* CoFe6MnNi6Pt2 in Cm, monoclinic: r²SCAN DOS within ~0.4 eV of EF 0.788 states/eV per atom, degree of spin polarisation around EF -63.51 %, maximum site-projected spin moment 3.701 μ_B
* HfTi2PdNi3P4 in Pm, +2% biaxial strain in the (001) plane: HSE06 DOS within ~0.4 eV of EF 0.180 states/eV per atom, strain-induced change in total energy 10.13 meV/atom, mean in-plane normal stress in the tension-positive convention 5.604 GPa
* CoRhSiTi in Cmmm, orthorhombic, +2% (001) biaxial strain, out-of-plane dimension fixed: r²SCAN DOS within ~0.4 eV of EF 0.601 states/eV per atom, strain-induced change in total energy 15.69 meV/atom, mean in-plane normal stress in the tension-positive convention 9.942 GPa
* Co5Al6 in Immm, +0.8% uniaxial strain along [100]: HSE06 DOS within ~0.4 eV of EF 0.252 states/eV per atom, strain-induced change in total energy 0.795 meV/atom, uniaxial stress (tension positive) 2.620 GPa
* Cd2Cu9Ge in P4/mmm, tetragonal: HISS DOS within ~0.4 eV of EF 0.187 states/eV per atom
* Sc4Te3Se in Cmmm, Imma order with 42% unlike pairs: r²SCAN DOS within ~0.4 eV of EF 0.610 states/eV per atom, ΔE vs. Cmmm order -0.005 meV/atom
* ordered Ag2FeSnSe3.5S0.5 in Pm, monoclinic, P = 2 GPa: PBEsol DOS within ~0.4 eV of EF 0.375 states/eV per atom, maximum site-projected spin moment 2.998 μ_B
* Ta8Ru3Zn in P4/mmm, on the lattice of Zr8Ru3Zn: optB86b-vdW DOS within ~0.4 eV of EF 0.975 states/eV per atom
* Cu6S5Se in C222, orthorhombic: LDA DOS within ~0.4 eV of EF 0.750 states/eV per atom
* FePb4 in P4/mcc, tetragonal: WC (remark: doubtful) DOS within ~0.4 eV of EF 0.703 states/eV per atom
* ordered Mg3Pd4Sb0.5As0.5 in P2/m, monoclinic, (001) in-plane biaxial strain of +0.5%: PBEsol DOS within ~0.4 eV of EF 0.345 states/eV per atom, strain-induced change in total energy 0.533 meV/atom, mean in-plane normal stress in the tension-positive convention 1.086 GPa
* TaFeP in Pnma: WC DOS within ~0.4 eV of EF 0.426 states/eV per atom
* Ir4Rh4Zn4MgAl3 in P-42m: r²SCAN (remark: doubtful) DOS within ~0.4 eV of EF 0.337 states/eV per atom
* Ni9Sb2Zn in I4/mmm, tetragonal, I4/mmm configuration, 56% heteroatomic pairs: PBEsol DOS within ~0.4 eV of EF 0.835 states/eV per atom, ΔE vs. P4/mmm order -5.578 meV/atom
* HfTa2W8 in C2/m, monoclinic, +0.75% axial strain in the [001] direction: PBEsol DOS within ~0.4 eV of EF 0.510 states/eV per atom, strain-induced change in total energy 0.769 meV/atom, uniaxial stress (tension positive) 2.045 GPa
* Li3MgRh4Zn4 in Cm: vdW-DF3-opt1 DOS within ~0.4 eV of EF 0.464 states/eV per atom
* Al3Cu6NbTi2 in P4/mmm, tetragonal, (001) in-plane biaxial strain of -0.5%: PBEsol DOS within ~0.4 eV of EF 0.615 states/eV per atom, degree of spin polarisation around EF 0.70 %, maximum site-projected spin moment 0.424 μ_B, strain-induced change in total energy 0.346 meV/atom, mean in-plane normal stress in the tension-positive convention -0.778 GPa
* Hf6PdSn in P3, trigonal, in the Ti6PdSn lattice: PBEsol DOS within ~0.4 eV of EF 0.677 states/eV per atom
* Fe4N3 in I4/mmm, spins alternating (110) planes: rMS-RPBEl (remark: doubtful: the run may have ended in a false, metastable or unconverged electronic or spin state) DOS within ~0.4 eV of EF 0.822 states/eV per atom, degree of spin polarisation around EF -14.61 %, maximum site-projected spin moment 2.110 μ_B
* Al3Nb2Ni in P63/mmc, hexagonal, (10-10) in-plane biaxial strain of -2.4%: HSE06 DOS within ~0.4 eV of EF 0.278 states/eV per atom
* Re2U in Cmcm, orthorhombic: LDA DOS within ~0.4 eV of EF 1.578 states/eV per atom
* ordered Ta0.5Nb0.5 in I41/amd, tetragonal: LDA DOS within ~0.4 eV of EF 1.421 states/eV per atom
* AuNi4RuSi6 in Pmm2, orthorhombic: optB88-vdW DOS within ~0.4 eV of EF 0.330 states/eV per atom
* ordered ZrNbTa2Si0.5Ge1.5 in I4mm, tetragonal: r2SCAN-L DOS within ~0.4 eV of EF 0.441 states/eV per atom
* Ni5Pd5Ta2 in Pmmm, orthorhombic, -2% axial strain in the [010] direction: BEEF-vdW DOS within ~0.4 eV of EF 0.789 states/eV per atom, strain-induced change in total energy 2.716 meV/atom, uniaxial stress (tension positive) -3.048 GPa
* VPt3Se6Te2 in P3m1: LDA DOS within ~0.4 eV of EF 0.488 states/eV per atom, degree of spin polarisation around EF 44.24 %, maximum site-projected spin moment 1.548 μ_B
* CoNi9Pt2 in P4/mmm, tetragonal, +0.8% axial strain in the [100] direction: r²SCAN DOS within ~0.4 eV of EF 1.103 states/eV per atom, degree of spin polarisation around EF -71.78 %, maximum site-projected spin moment 2.050 μ_B, strain-induced change in total energy 0.374 meV/atom, uniaxial stress (tension positive) 1.410 GPa
* beta-Fe2O5P: SCAN+rVV10 (remark: not the ground state) DOS within ~0.4 eV of EF 0.150 states/eV per atom, degree of spin polarisation around EF -99.83 %, maximum site-projected spin moment 3.973 μ_B; vs experiment: Fe2O5P (Pnma): ordered moment 4.22 μB (for Fe, the larger of two iron sites, at 12.1 K)
* CrN2W in Cm, monoclinic: LDA DOS within ~0.4 eV of EF 0.557 states/eV per atom, maximum site-projected spin moment 1.900 μ_B
* S2Se6Sn3V in P3m1, trigonal: rev-vdW-DF2 DOS within ~0.4 eV of EF 0.344 states/eV per atom, degree of spin polarisation around EF 61.90 %, maximum site-projected spin moment 1.434 μ_B
* Ag10AlCd in C2/m, monoclinic, (010) in-plane biaxial strain of -1.5%: r²SCAN DOS within ~0.4 eV of EF 0.264 states/eV per atom, strain-induced change in total energy 3.571 meV/atom, mean in-plane normal stress in the tension-positive convention -2.320 GPa
* Ga2Y3Zn in I4/mmm, tetragonal, +3% (001) biaxial strain, out-of-plane dimension fixed: vdW-DF-cx DOS within ~0.4 eV of EF 0.640 states/eV per atom